[HSE06+D3(BJ)] 1T-PdSe2 [P-3m1], sheet, 3 layers: calculated energy band gap = 0.00 eV; vs experiment: PdSe2 (puckered pentagonal layered, Pbca): band gap = 0.59 eV (few layers, film, 15 layers, 300 K, optical absorption)
[HSE06] Hf5In2, (100) film, t_film ≈ 13 Å, surface ∥ parent {211}_cubic, outermost Hf → Sc: calculated energy band gap = 0.00 eV